Calculated properties

Formula & Symmetry & Case & Method & Remark & Volume [Å³/atom] & lab value \\
\hline
rutile SnO$_2$ & P4$_2$/mnm & (001) plane strained biaxially by +3% & MS2 & - & 13 & unstrained SnO2 (P42/mnm): volume = 11.92 Å³/atom (diffraction) \\
TiVC2 & Fd-3m & - & SevenNet-l3i5 (machine-learned potential) & - & 10 & - \\
ZrSiTe & P4/nmm & -3% strain applied along the [110] axis & r2SCAN+rVV10 & doubtful: it relaxed to a cell whose proportions differ from the given one's by over 8% & 22 & unstrained ZrSiTe (P4/nmm): volume = 21.66 Å³/atom (295 K, diffraction) \\
CuAu-ordered GaAlN$_2$ & - & (001) plane strained biaxially by -1% & RPBE & - & 11 & - \\
Pb$_2$CdS$_3$ & P-3m1 & - & PBE & - & 25 & - \\
Ga$_6$PN$_5$ & P31m & (0001) plane strained biaxially by +1.5% & PBEsol & - & 13 & - \\
Sr3InNbO7 & I4mm & - & SevenNet-l3i5 (machine-learned potential) & - & 15 & - \\
trigonal Se & P3221 & at 1.5 GPa & LDA & - & 23 & Se (P3221) at ambient pressure: volume = 27.10 Å³/atom (diffraction) \\
Ca2ErFe2Ga7 & R-3m, rhombohedral & - & PBE & - & 18 & - \\
Hg$_2$ClI & I4mm & +1% strain applied along the [110] axis & SevenNet-0+D3(BJ) (machine-learned potential) & - & 32 & - \\
MgGdGa & P-62m & - & SevenNet-0 (machine-learned potential) & - & 23 & - \\
Al$_2$AsSb & Pmn2$_1$ & -4.5% strain applied along the [010] axis & PBEsol & - & 25 & - \\